DFT results

HSE06@PBE predicts that monoclinic ordered Ge0.75Si0.25O2 (P2/m, monoclinic) (+1.6% uniaxial strain along [001], other dimensions held) has a theoretical smallest direct gap of 3.512 eV.

SevenNet-0 (machine-learned potential) predicts that trigonal HfSiC2 (P3m1, trigonal) has a lowest optical phonon at the zone centre (negative if imaginary) of 38.78 cm⁻¹.

DFT (PBEsol) gives monoclinic indium oxide (C2/m, monoclinic) a volume of 13.2 Å³ per atom. In experiments on In2O3 (R-3c), the volume is 12.61 Å³/atom (diffraction).

r2SCAN meta-GGA gives orthorhombic Y4HfZrO10 (Amm2, orthorhombic) an electron effective mass of 0.52 electron masses.